Calculated properties

Q: What does PBE+D4 give for MgCd2Zn3O6 in C2 (remark: doubtful: it includes the strain energy of another functional's geometry)?
A: The MgZnO2–CdZnO2 mixing energy (P-4m2 endmembers as reference) is 5.084 meV/atom.

Q: What does HSE06@PBE give for the NaGeNO (100) surface in Pca2_1 (14.0 Å film)?
A: The theoretical direct band gap is 3.701 eV.

Q: What does DFT (PBEsol) give for a neutral W vacancy (site 1 of 2) in Zr2W2C3 in R3m (28-atom cell, from the pure elements)?
A: The energy of formation is 3.81 eV.

Task: estimate the DFT (PBEsol) result for Ba2SrSi6 in P-1.
Answer: density of states N(E) averaged over approximately EF ± 0.4 eV 0.320 states/eV per atom

Q: What does DFT (LDA) give for a neutral Ge-on-As antisite (Ge_{As}) in Ge2As2Te5 in P-3m1 (36-atom cell) (remark: doubtful)?
A: The net spin magnetization integrated over the cell is 0.000 Bohr magnetons and the largest atomic spin magnetic moment is 0.000 Bohr magnetons.

Task: estimate the WC result for a neutral vacancy on the N sublattice (V_{N}) (site 2 of 4) in α-silicon nitride (28-atom cell, Si-rich) (remark: doubtful: it includes the strain energy of another functional's geometry).
Answer: energy of formation 3.55 eV

Q: What does DFT (LDA) give for the CoCuAl (110) surface in F-43m (9.7 Å film) (remark: doubtful: it includes the strain energy of another functional's geometry)?
A: The surface energy σ is 1.61 J m-2.

Q: What does DFT (PBE) give for GeSiC2 in P-4m2?
A: The a-axis length is 3.183 Å and the unit-cell edge length c is 4.495 Å.

Q: What does DFT (PBEsol) give for Mo4Al2CN in P-3m1 (remark: doubtful: it includes the strain energy of another functional's geometry)?
A: The E_form is -0.24 eV per atom.

Q: What does DFT (LDA) give for β-hafnium nitride bromide in R-3m?
A: The average volume per atom is 17.6 Å³/atom.
In the lab, HfNBr (Pmmn) shows a volume of 21.12 Å³/atom (diffraction).

Q: What does DFT (PBEsol) give for substitutional Si on the N site (Si_{N}) in GaAlNP in Pmm2 (12.5% Si)?
A: The a-axis length is 3.556 Å, the unit cell dimension b is 3.587 Å, the unit-cell edge length c is 4.928 Å, the average distance from the impurity site to the 4 nearest atoms is 2.435 Å and the ΔV_atom/V_atom is 4.278 %.

Task: estimate the DFT (PBEsol) result for ordered Ge0.25Si0.75O2 in C2.
Answer: average volume per atom 14.8 Å³/atom

Task: estimate the DFT (PBEsol) result for substitutional As on the P site (As_{P}) (next to 3 Ga and 6 Ta) in TaGaP in P-62m (11.1% As).
Answer: a-axis length 6.953 Å, unit-cell edge length c 3.351 Å, average distance from the impurity site to the 9 nearest atoms 2.658 Å and ΔV_atom/V_atom 1.294 %

Q: What does DFT (PBEsol) give for ZnSiN2 (zinc silicon nitride) in R-3m?
A: The theoretical energy band gap is 2.23 eV.

Q: What does MACE-MPA-0 (machine-learned potential) give for a neutral O vacancy (site 5 of 10) in kyanite (Al2SiO5) in P-1 (32-atom cell, from the pure elements)?
A: The energy of formation is 7.40 eV.

Task: estimate the DFT (PBEsol) result for the (100) face of LiGaS2 (lithium thiogallate) in Pna2_1 (13.1 Å film).
Answer: EA 3.62 eV

Q: What does DFT (LDA) give for substitutional Ag on the Cu site (Ag_{Cu}) in CuOsO3 in R-3c (1 in 8)?
A: The density of states N(E) averaged over approximately EF ± 0.4 eV is 0.689 states/eV per atom.

Task: estimate the DFT (PBEsol) result for TiTaVMoSi8 in Pmm2.
Answer: density of states N(E) averaged over approximately EF ± 0.4 eV 0.482 states/eV per atom

Q: What does MACE-MPA-0 (machine-learned potential) give for GeTe (germanium telluride) in Ibam (remark: doubtful: it includes the strain energy of another functional's geometry)?
A: The E_form is 0.01 eV per atom.
In the lab, GeTe (R3m) shows a formation enthalpy of -7.8 kcal/mol, or -0.169 eV/atom (298 K).

Q: What does HSE06@PBE give for the Si2GeN4 (010) surface in P2_1/m (7.4 Å film)?
A: The ionization potential (IP) is 6.71 eV.

Task: estimate the DFT (PBEsol) result for the rhombohedral sodium niobate (11-20) surface in R3c (5.5 Å film).
Answer: ionization potential (IP) 5.85 eV

Q: What does optB88-vdW give for substitutional Pb on the Ga site (Pb_{Ga}) (4-fold site) in Ga4SnO8 in C2/m (1 in 8)?
A: The theoretical largest energy gap near the Fermi level is 0.657 eV and the theoretical highest occupied to lowest unoccupied eigenvalue gap is 0.000 eV.

Q: What does DFT (PBEsol) give for F substituting for O (4-fold site) in Sr2GaTaO6 in I4/m (1 in 18)?
A: The substitutional energy is 1.56 eV.

Q: What does MACE-MPA-0+D3(BJ) (machine-learned potential) give for In3GaAs2P2 in Amm2?
A: The B0 is 66 GPa.

Task: estimate the DFT (LDA) result for a neutral S-on-Se antisite in W2S3Se in P3m1 (24-atom cell, from the pure elements) (remark: doubtful: it includes the strain energy of another functional's geometry).
Answer: energy of formation -0.89 eV

Task: estimate the DFT (r2SCAN) result for BaMg2P2 in P-3m1.
Answer: a-axis length 4.361 Å and unit-cell edge length c 7.601 Å
Measurements on it find a = 4.367 Å (powder, Guinier X-ray diffraction).

Q: What does PET-OMAD-S (machine-learned potential) give for AlB3N4 in P-43m?
A: The largest normal-mode wavenumber at the simulation cell's Brillouin-zone center is 1035 cm-1 and the BN–AlN mixing energy (F-43m endmembers as reference) is 299.6 meV/atom.

Q: What does DFT (LDA) give for the ZrTi2 (11-20) surface in P-6m2 (7.0 Å film)?
A: The density of states N(E) averaged over approximately EF ± 0.2 eV is 1.964 states/eV per atom.

Q: What does SevenNet-l3i5 (machine-learned potential) give for the Ta2NbSi6 (001) surface in C222 (19.7 Å film)?
A: The surface energy σ is 1.74 J m-2.

Q: What does DFT (PBEsol) give for Pt2GeCO2 in Pc (remark: without LO-TO splitting)?
A: The highest Γ-point phonon frequency is 1121 cm-1.

Task: estimate the rSCAN result for the BaCdAsF (100) surface in P4/nmm (4.4 Å film).
Answer: EA 2.75 eV

Task: estimate the DFT (r2SCAN) result for substitutional vanadium on the W site (next to 1 Ge and 9 Si) in W3GeSi5 in Fmm2 (1 in 9).
Answer: substitutional energy -0.39 eV